crystal & symmetry & case & measured & theory & remark & result \\
\hline
gas-phase activation of SiH4 by Ir(Me-amd)(CO)2 to give the oxidative addition product IrH(Me-amd)(SiH3)(CO)2 & - & Me-amd: N,N'-dimethylacetamidinate & - & ωB97X-D3(BJ) & - & product Si-H distance for the bond that was broken 2.67 angstrom; Mayer bond order (MBO) of the cleaved Si–H bond in the product 0.07; distance between the newly bonded Ir and Si atoms in the product 2.37 angstrom; Mayer bond order of the new Ir-Si bond in the product 0.90; distance between the newly bonded Ir and H atoms in the product 1.62 angstrom; Mayer bond order of the new Ir-H bond in the product 0.82 \\
a-InGaZnO4 cooled at a rate of 3 × 10¹² K/s & - & O atom (bonded to 1 Ga and 3 Zn; to 1 In, 1 Ga and 2 Zn without the defect; 2.59 Å from the defect) at interstitial H (charge -1; as H on metal; nearest metals In at 1.8 Å, Zn at 1.9 Å, Zn at 2.1 Å, Zn at 2.3 Å and In at 3.2 Å) & - & LAK on r2SCAN geometries & such values missed their lab check; a learned potential made the glass; usually not the lowest form at this charge; includes a lasting rearrangement of the glass & nuclear quadrupole coupling constant C_Q of ¹⁷O 2.62 MHz \\
clean stepped Si(001)-2×1 with rebonded SB steps & - & reaction BH3(g) → BH2* + H* (dissociative adsorption) at two neighbouring rebonded atoms at a step's foot (bare Si and bare Si), cell cross-section 4.73 nm² parallel to the surface & - & RPBE//r2SCAN+rVV10 & not checked against measurements; a structure isn't fully relaxed; its electronic state is in doubt; the steps were kept buckled, though a level form with spins is lower in some methods & E(product) − E(separated reactants) -1.66 eV \\
Y-doped, O-deficient anatase TiO2 (2 Y_Ti + 1 V_O in 16 f.u.) & - & most stable of the configurations tested, unstressed, P1 space group & - & r2SCAN+rVV10 & not checked against measurements; the anatase cell is probably only metastable & effective CN of Ti atoms 5.6; maximum atomic displacement of Ti relative to its ideal position 0.38 angstrom; maximum atomic displacement of O relative to its ideal position 0.58 angstrom \\
HfZrO4 & Pc & F on O's site, polar orthorhombic phase, Hf and Zr in alternate (001) planes, charge 0, spin 1/2, on the O site with 1 Hf and 2 Zr at a mean 2.11 Å, about C1 symmetry, nucleus: Zr with 7 O at 2.07 to 2.22 Å, 3.33 Å from the atom with the most spin & - & DD-PBE0 on HSE06 geometries & not checked against measurements & quadrupole interaction constant eQV_zz/h for zirconium-91 13.6 MHz \\
reaction Ru(tmm)* → Ru* + tmm* on Ru/Si-terminated CsCl-type RuSi(110) & - & tmm: trimethylenemethane & - & r2SCAN+rVV10//rev-vdW-DF2 & this method puts whole depositions too far uphill & reaction energy relative to isolated adsorbed species, without coadsorbate interactions 0.77 eV \\
Ti on Al's site in a stack of amorphous Al2O3 between Mo(110) electrodes & - & 2.6 Å from the electrode's outer plane at interface 1, at a site bonded to 4 O, 8.9×10¹³ per cm² & - & DFT-PBEsol & one site in one model; another form of the defect shifts it differently; only its sign was checked against measurements & shift in electron barrier height (positive if the EWF increases) -0.11 eV \\
MnP-type NiSi & Pnma & In on Si's site & - & RPBE & not checked against measurements & relaxation volume ΔV_rel 10.2 Å^3; biaxial strain coefficient of the formation energy, (001) plane, tensile strain positive -98 meV/%; formation energy change per unit tensile strain under [100] uniaxial stress -50 meV/% \\
pyrite-type copper ditelluride & - & - & a = 6.605 Å & DFT-r2SCAN & - & cell length a 6.640 angstrom \\
3C-carborundum & - & Zn_i diffusion, path: the lowest for long-range travel, charge +2 & - & DFT-r2SCAN & not checked against measurements & lowest principal component of the activation elastic dipole tensor, transition state minus the orientation average of the ground state (positive if the crystal expands) -7.0 eV; intermediate principal value of the saddle-point elastic dipole tensor relative to the orientation-averaged ground state (positive = expansive) 6.2 eV; maximum eigenvalue of the elastic dipole difference P_saddle − ⟨Pgs⟩, with ⟨ ⟩ the average over orientations (positive = expansive) 6.2 eV \\
bare Ru(0001) slab & - & RuO4 adsorbed on a full inhibitor layer of C6H6 (bound by C6H6 → C6H6*; 2.5 per nm²), cell footprint 1.57 nm² & - & r2SCAN+rVV10 & - & shortest oxygen–ruthenium distance, from the molecule to the surface 2.19 angstrom; height of the precursor's Ru relative to the undisturbed layer's topmost non-H atom 1.4 angstrom; net Bader charge on the adsorbed molecule -1.34 e \\
copper cluster (n = 6) on a bare monoclinic-phase ZrO2(-111) substrate & - & most stable isomer not lying flat on the surface & - & r2SCAN+rVV10 & - & shortest Cu-Cu distance in the cluster 2.33 angstrom; distance to the nearest surface O atom 1.94 angstrom; total Bader charge of the cluster 0.30 e; ms of the cluster (Hirshfeld, net) 0.0 μB; cluster/support interaction energy with the isolated cluster kept at its adsorbed geometry (positive for attraction) 5.08 eV \\
Al(CH3CH(CH2)CH3)2 adsorbed on Al-terminated Al3Ti(110) & - & - & - & RPBE//rev-vdW-DF2 & the same calculation in rev-vdW-DF2 missed its lab check; some starts fell apart, so it may be short-lived & formation energy referenced to solid Al and gas-phase CH4 and H2 6.22 eV \\
non-crystalline In-Zn oxide of metal composition In:Zn = 1:1 & - & O atom (bonded to 2 In and 2 Zn; 3.38 Å from the defect) at an O vacancy holding one H (charge +1; as H on metal; the missing O was bonded to 1 In and 3 Zn; nearest metals Zn at 1.9 Å, Zn at 2.0 Å, Zn at 2.2 Å, In at 2.4 Å and Zn at 3.0 Å) & - & LAK on r2SCAN geometries & such values missed their lab check; a learned potential made the glass & nuclear quadrupole coupling constant C_Q of ¹⁷O 2.98 MHz \\
amorphous mixed oxide of indium, gallium and zinc in the atomic proportions 1:1:2 & - & Ga atom (bonded to 4 O; 3.91 Å from the defect) at interstitial H (charge -1; as H on metal; nearest metals Zn at 1.7 Å, In at 1.9 Å, Ga at 2.9 Å, Zn at 3.4 Å and Zn at 3.5 Å) & - & LAK on r2SCAN geometries & such values missed their lab check; a learned potential made the glass; usually not the lowest form at this charge & ⁷¹Ga C_Q 25.0 MHz \\
carbon at a Σ5 (001) twist grain boundary in face-centered cubic rhodium & - & interstitial solute, areal density 1.38 nm⁻² & - & LAK + Landauer transport & the same calculation in r2SCAN missed its lab check on pure metals' clean boundaries; may not be converged & additional specific resistance due to the solute 0.031 fΩ m²; resistance–area product (RA) 0.406 fΩ m²; average reflection probability R 49.4 %; G/A (Landauer) 1.215 ×10¹⁵ S/m² \\
β-Si3N4(0001) with 6.0 NH2 and 6.0 NH per nm² & - & Si atom (in C3H7Cl2Si; bonded to C and 2 Cl, and to N of the surface) of the adsorbed product of the step N-H* + Si(nPr)Cl3 → N-Si(nPr)Cl2* + HCl, coverage 0.67 per nm² & - & HSE06 ΔSCF on r2SCAN+rVV10 geometries & its lab check passed, but had no case like this; the product may have lower forms & Si 2p3/2 BE (vs. E_vac of the adsorbate-free surface, one-point calibration to experiment) 106.40 eV; ΔBE(Si 2p3/2) vs. the substrate peak 1.72 eV \\
interstitial hydrogen in amorphous indium gallium zinc oxide (In:Ga:Zn = 1:4:1) & - & mean across sites & - & DFT-r2SCAN & a learned potential made the glass; not checked against measurements; some of its traps are shallow in r2SCAN, and may ionise in a larger cell & formation energy difference ΔEf (OH adjacent to two trapped electrons − hydride, q = -1) -0.28 eV \\
gas-phase reaction AlCl3(C2H4) → AlCl3 + C2H4 & - & - & - & PBE0-D3(BJ) & this method missed its lab check & bond-breaking enthalpy at 298 K 59.4 kJ/mol; entropy of reaction at 298 K and 1 bar 132 J/(mol K) \\
reaction AlCpCl* → Al(Cp)* + Cl* on Al/Rh-terminated RhAl(110) & - & - & - & harmonic transition-state theory on optB88-vdW//rev-vdW-DF2 & the same calculation in rev-vdW-DF2 missed its lab check on barriers & log10 k_fwd (s⁻¹) at 200 °C 8.9; log10 k_fwd (s⁻¹) at 300 °C 9.8; log10 k_fwd (s⁻¹) at 400 °C 10.5; log10 of the site-normalized backward rate constant in s⁻¹ at unit coverages, 300 °C 9.4 \\
HI(ads) on TiN(100) with N/Ti termination & - & - & - & r2SCAN+rVV10//rev-vdW-DF2 & the same calculation in rev-vdW-DF2 missed its lab check & adsorption energy, with more negative values meaning stronger binding -0.43 eV \\
B1 scandium monoarsenide & - & r2SCAN-relaxed structure & - & DFT-PBEsol & - & Sharvin conductance per unit area through the (001) plane 0.182 ×10¹⁵ S/m²; Sharvin conductance per unit area through the (110) plane 0.187 ×10¹⁵ S/m²; Sharvin conductance per unit area through the (111) plane 0.191 ×10¹⁵ S/m² \\
SiHCl3* on Si-terminated NbSi2(10-12) & - & - & - & detailed balance with unit sticking on r2SCAN+rVV10//rev-vdW-DF2 & the same calculation in rev-vdW-DF2 missed its lab check on binding energies; some starts fell apart, so it may be short-lived & log10 k_des (s⁻¹) at 200 °C 12.3; log10 k_des (s⁻¹) at 300 °C 12.8; log10 k_des (s⁻¹) at 400 °C 13.1 \\
Pt monomer at an A step, the kind with square microfacets, on Pt(111) & - & - & - & transition-state theory on r2SCAN+rVV10 with PBEsol's prefactor & this method missed its lab check on barriers; the slab's magnetism may be an artefact & rate constant k(25 °C) per path for terrace hops 7.7e+06 s⁻¹; rate constant k(100 °C) per path for terrace hops 9.3e+07 s⁻¹; rate constant k(250 °C) per path for terrace hops 1.6e+09 s⁻¹; rate constant k(400 °C) per path for terrace hops 7.7e+09 s⁻¹ \\
amorphous HfO2 with 6.7×10¹⁴ OH/cm² & - & reaction O-H* + Ru(tmm)(CO)3 → O-Ru(CO)3(tmm·H)* (Ru(tmm)(CO)3 = tricarbonyl(trimethylenemethane)ruthenium) at a full inhibitor layer of acetylacetone (enol) (bound by Hacac + OH* → C5H7O2* + H2O; 3.3 per nm²), 1.19 nm² periodic slab, gas held at 10 Pa & - & transition-state theory on optB88-vdW//r2SCAN+rVV10 & not checked against measurements; a higher saddle may lie on the way; a surface atom is drawn up, over an unknown barrier; an unconfirmed saddle; one patch of a glass that a learned potential made; the product can fall back, so it assumes a further step that takes 1 s; with estimated vibrations & log10 of the net rate per site in s⁻¹ at 150 °C, ignoring competing reactions -33.5; log10 of the net rate per site in s⁻¹ at 250 °C, ignoring competing reactions -29.9; log10 of the net rate per site in s⁻¹ at 350 °C, ignoring competing reactions -27.4 \\
the gas-phase ion-pair formation e⁻ + LiCl → Li⁺ + Cl⁻ + e⁻ & - & - & - & r2SCAN-D4//ωB97X-D3(BJ) & not checked against measurements & 0 K thermochemical threshold energy 6.54 eV \\
non-crystalline In-Zn oxide of metal composition In:Zn = 1:5 & - & O atom (bonded to 1 In and 3 Zn; 2.88 Å from the defect) at interstitial H (charge -1; as H on metal; nearest metals Zn at 1.7 Å, Zn at 1.9 Å, Zn at 2.3 Å, Zn at 2.6 Å and Zn at 3.1 Å) & - & DFT-r2SCAN & not checked against measurements; a learned potential made the glass; usually not the lowest form at this charge; without the cell's charged background, about 0.2 eV higher per unit of positive charge; with the core hole its sign may differ & initial-state oxygen 1s core-electron binding energy minus its mean value in the film without defects -0.02 eV; O 1s binding energy shift without final-state effects, relative to the same atom in the absence of the defect -0.08 eV \\
HCOOH(ads) → COOH(ads) + H(ads) on the Mo(321) surface & - & - & - & optB88-vdW//rev-vdW-DF2 & not checked against measurements & reaction energy relative to isolated adsorbed species, without coadsorbate interactions -0.58 eV \\
Al5W & #182 & Al vacancy, 2-fold Wyckoff position with symmetry 3.2, lowest-energy form of this kind found & - & r2SCAN + dilute-defect thermodynamics & this method missed its lab check on diffusion in compounds & E_f^eff (300 °C, stoichiometric) 1.71 eV; effective defect formation energy E_f,eff from the local Arrhenius slope of concentration at 300 °C, off-stoichiometric with 0.2 at.% excess Al 1.95 eV; effective defect formation energy E_f,eff from the local Arrhenius slope of concentration at 300 °C, off-stoichiometric with 0.2 at.% excess W 1.41 eV \\
unsupported (11-20) slab of corundum-type α-Al2O3 (space group R-3c) containing 6 cation layers & - & indexed with a = 4.8 Å, b = 4.8 Å, c = 13.0 Å, coverage of 2 NH3 per 36 Å² on each surface & - & r2SCAN+rVV10 & not checked against measurements; sensitive to the arrangement of H; the k-mesh can miss a band edge & IP (average of both sides) 4.95 eV \\
SiO2 on Si0.75Ge0.25(001) strained to Si & - & Si dangling bond (backed by two Si and one Ge, a centre of the Pb family) near the interface, 0.9 Å into the Si0.75Ge0.25 from interface 1, total charge 0, reaction: Si-H + H′2 → Si-H′ + HH′ & - & RPBE + transition-state theory with a kT/h prefactor & one path at one site in one model; the same calculation in HSE06 missed its lab check & common logarithm of the forward rate coefficient in s⁻¹, with zero-point correction, at 125 °C -17.1; common logarithm of the forward rate coefficient in s⁻¹, with zero-point correction, at 400 °C -4.6; log10(k_reverse [s⁻¹]) at 125 °C, incl. ZPE -15.2; log10(k_reverse [s⁻¹]) at 400 °C, incl. ZPE -3.5 \\
one Mg atom on a perfect, vacancy-free 1T-HfS2 ML sheet (freestanding) & - & - & - & HSE06+rVV10 on r2SCAN+rVV10 geometries & not checked against measurements; may not be converged & activation energy for penetration of the sheet from the site where it lands 4.01 eV \\